Simulation summary

With r²SCAN+rVV10, we obtain for KIrTe2 (P-3m1) a crystal density of 7.28 g/cm3, an E_hull (compound itself excluded from the hull) of 22 meV per atom and a cohesion energy of 4.02 eV/atom. In the lab, Be2C (Fm-3m) shows a linear thermal expansion coefficient of 10.5 10⁻⁶/K (293 to 873 K). Calculations on Be₂C (Fm-3m) with a learned potential, quasi-harmonic to first order, on a structure that the potential relaxed and DFT didn't yield a linear thermal expansion coefficient αc at 300 K calculated with a machine learning interatomic potential of 6.9 ppm/°C. Calculations on LaNa₃OBr₄ (P4/nmm) with r2SCAN yield a net spin moment of 0.00 μB/atom. Calculations on AgCrS2 (R3m) with r²SCANh yield an electronic band gap (r2SCANh hybrid meta-GGA) of 2.04 eV and a r²SCANh direct–fundamental gap difference of 0.45 eV. With derived from HSE06 and from r²SCAN's bands with HSE06's correction to the gap (with spin-orbit coupling), we obtain for SiHI (P21/m) (temperature: 300, carriers: holes, doping: 19) a computed band gap with SOC of 2.14 eV. Calculations on LiH₂SeI (Pmma) with r²SCAN+rVV10 yield a ΔHf of -0.53 eV/atom. Calculations on K2LuSbSe4 (P2/m) with r²SCAN+rVV10 yield a ΔHf of -1.39 eV/atom. Calculations on HfSb₂ (P4/nmm) with PBEsol with the coupling to phonons yield an electronic heat capacity coefficient γel of 4.38 mJ/(mol K²). Calculations on PaKO₃ (P4/mbm) with r2SCAN yield a volume of 16.5 Å^3/atom. With r2SCAN, we obtain for WTbC₂ (Pnma) a ΔHf of -0.39 eV/atom. Calculations on KNa₂LiS₂O₈ (C2/c) with r2SCAN (remark: without LO-TO splitting) yield a highest optical phonon frequency at Γ of 1213 cm-1. Calculations on NbHS₂ (R3m) with r²SCAN's bands fitted to HSE06's (with spin-orbit coupling) yield an input bandgap (HSE06+SOC) of 2.29 eV. With r2SCAN, we obtain for Be₂ThCaSi₂ (P-3m1) a ρ(300 K) for 8 nm × 8 nm wire from r2SCAN of 53.9 micro-ohm cm. With r²SCAN+rVV10, we obtain for SrSnN2 (I-42d) a computed direct band gap of 1.57 eV. With PBEsol, we obtain for Mg2PdPt4Zn3 (Pmmm) a ρ(300 K) of 3.9 micro-ohm cm. In experiments on CdGa2Se4 (I-4), the electron mass is 0.14 m_e (single crystal, 13 K, analysis of measured exciton spectra). Calculations on defect chalcopyrite CdGa2Se4 (I-4) with r²SCAN+D4 yield an electron effective mass of 0.18 m0. Calculations on WHgBa₂O₆ (R-3) with r2SCAN yield a r2SCAN high-frequency relative permittivity of 5.09. Calculations on Sn2SeBr2 (P21/m) with r²SCAN+rVV10 yield a ΔHf of -0.65 eV/atom. Calculations on Ba2Cd2I (P63/mmc) with PBEsol yield a ρph(300 K) along the most conductive axis of 35.40 micro-ohm cm, a ratio of the resistivity along the least conductive direction to that along the most conductive of 37.11, an electron-phonon resistivity at 77 K in the Ziman approximation of 11.85 micro-ohm cm, a phonon-limited TCR at 300 K of 0.34 % per K, a Drude relaxation time at 300 K of 13.2 fs and a plasma frequency (PBEsol) of 2.66 eV. In experiments on Na2S (Fm-3m), the formation enthalpy is -364.8 kJ/mol (298 K). Calculations on Na₂S (P6₃mc) with r²SCAN+rVV10 yield a ΔHf of -1.23 eV/atom. Calculations on SmCo2C2 (I4/mmm) with r2SCAN yield a ΔHf of -0.11 eV/atom. Calculations on TaThN₃ (Pnma) with r²SCAN+rVV10 yield a m*_DOS,e of 0.39 m0, a lightest principal electron mass of 0.23 m0, an electron effective mass in the heaviest direction of 0.66 m0, a vertical energy gap from the conduction band edge to the next band up of 0.17 eV, a hole density-of-states effective mass of 0.61 m0 and a hole effective mass in the lightest direction of 0.28 m0. With r2SCAN, we obtain for Cr₄MgSiB₄ (Cmmm) a computed bandgap energy of 0.00 eV. Experiment gives NbS2 (P63/mmc) a band gap of 0 eV (a metal, no gap). Calculations on NbS₂ (R3m) with r2SCAN yield a computed bandgap energy of 0.00 eV. Calculations on Cs₂AlBO₈H₈ (P4₂/n) with r2SCAN yield a computed bandgap energy of 5.43 eV. With HSE06, we obtain for Na2CaMgSb2 (Pmc21) a computed direct band gap of 1.49 eV. With r²SCAN+rVV10, we obtain for Al₂K₂As₂O₇ (P3) a net spin moment of 0.00 μB/atom. With Boltzmann equation in r²SCAN, we obtain for CuNaO₂ (Pnma) (temperature: 300) an orientation-averaged phonon thermal conductivity at 300 K from r²SCAN Boltzmann transport calculations of 13.22 W/(m K). Calculations on HgLiKS₂ (P3m1) with DD-RSH-CAM with spin-orbit coupling yield a computed bandgap energy of 2.38 eV. Calculations on Tl₂TeO₃ (Cm) with HSE06 yield a computed direct band gap of 3.07 eV. With rev-vdW-DF2, we obtain for LiBH₄ (Pnma) a net spin moment of 0.00 μB/atom. With r2SCAN, we obtain for CrDyB₄ (Pbam) a volume of 9.8 Å^3/atom.